formula, symmetry, system, functional, result, expt.
ZrIrB4, Cmmm, interstitial H, DFT-r2SCAN, binding energy for single-H insertion -1.59 eV; volume change on inserting one H atom 3.3 Å³; ΔM_tot of the cell on adding one H atom 0.00 Bohr magnetons, -
SnGeO3, #148, -, vdW-DF3-opt2, theoretical density 5.26 g cm⁻³; signed distance to the hull of all other phases (positive above) -21 meV/atom, -
Nd2MgTiO6, R-3, (11-20) surface, DFT-r2SCAN, surface formation energy 1.2 J m⁻², -
LaZn3P3, P63/mmc, -, DFT-HSE06, calculated band gap 0.6 eV, "band gap = 0.4 eV (hexagonal ScAl3C3-type, powder, UV-Vis diffuse reflectance)"
Ag, Fm-3m, -, DFT-r2SCAN, theoretical density 10.36 g cm⁻³; signed distance to the hull of all other phases (positive above) 2 meV/atom; crystal binding energy relative to isolated atoms 2.87 eV per atom; density of states at the Fermi level 0.26 per eV per atom, "density = 10.5 g/cm³ (pure), cohesive energy = 2.96 eV per atom (with the zero-point energy taken out)"
titanium overlayer separated from the (110) surface of GaAs by 3 planes of MgS, -, -, our DFT code (PBE), electron barrier Φe 1.11 eV; midgap state density (log10) 12.34 per eV and cm²; ideal work of adhesion 1.26 J m⁻², -
SrPdPb, #62, -, DFT-r2SCAN, net spin moment 0.0 μB/atom, -
PrNiH2(010) surface, #63, -, DFT-r2SCAN, surface formation energy 0.8 J m⁻², -
α-MgCl2, R-3m, -, r2SCAN+rVV10, theoretical density 2.38 g cm⁻³; signed distance to the hull of all other phases (positive above) -1063 meV/atom; crystal binding energy relative to isolated atoms 3.71 eV per atom, "density = 2.325 g/cm³ (298 K), cohesive energy = 1032.4 kJ/mol (298 K)"
AcIr2B2, I4/mmm, -, DFT-PBE, calculated band gap 0.0 eV, -
Cr2Te2BrCl, #25, -, r2SCAN+rVV10, mean atomic volume 25 A^3/atom, -
K3VO4·3H2O, #146, -, DFT-HSE06, calculated Eg^dir 5.49 eV, -
CaSn(BO2)(BO3), P1, no spin, DFT-r2SCAN, mean atomic volume 14 A^3/atom, -
NaZn(CO3)(OH), Pc, -, DFT-r2SCAN, theoretical density 3.28 g cm⁻³; signed distance to the hull of all other phases (positive above) -1 meV/atom; crystal binding energy relative to isolated atoms 4.59 eV per atom, -
MgWN2(0001) surface, #194, -, DFT-r2SCAN, ionisation energy 3.7 eV, -
surface of H3CO–Si(O)(O)–Si–OH dimers at a strain of +0.5%, -, -, "VASP (PBE, half hole)", core-level shift (CLS) of O 1s 0.46 eV; Si 2p chemical shift for the left atom 2.60 eV; Si 2p CLS (right atom) 1.03 eV, -
"WSe2:Ta (10% MoSe2, [Ta] = 10^20.6 cm⁻³, growth temperature 1100 °C, anion share 0.6)", -, -, VASP (PBEsol with hybrid band edges), log₁₀ of the valence-band hole concentration in cm⁻³ 20.60; log₁₀(solubility/cm⁻³) 20.83; solute supersaturation Δμ -0.152 eV, -
Ge3SiO8, #14, "gap: HSE06, wavelength: 589, thickness: 500", "r2SCAN with independent particles and HSE06's gap, at 589 nm", refractive index n at 589 nm (below the direct band gap) 1.89; double refraction at 589 nm (if that is longer than the direct-gap wavelength) 0.082, -
TlScF6, R-3, -, r2SCAN+rVV10, mean atomic volume 14 A^3/atom, -
Pt3Cu2Zn, #164, -, DFT-r2SCAN, theoretical density 15.84 g cm⁻³; signed distance to the hull of all other phases (positive above) 13 meV/atom; crystal binding energy relative to isolated atoms 4.71 eV per atom; density of states at the Fermi level 0.29 per eV per atom, -
Be-doped BP (10^17 cm⁻³) grown at 1100 °C with an anion share of 0.5, -, -, VASP (PBEsol with hybrid band edges), log₁₀ of the valence-band hole concentration in cm⁻³ 16.93, -
half-Heusler TiPtSb, -, -, DFT-HSE06, calculated band gap 0.0 eV, -
YZrTe, P4/nmm, (111) surface, DFT-PBE, vacuum work function 3.4 eV, -
LaTbNi2Si4(011) surface, #38, -, the study of adsorption in HSE06 (starting from PBEsol's structures), HSE06-calculated nitrogen adsorption energy ΔE_N -1.28 eV, -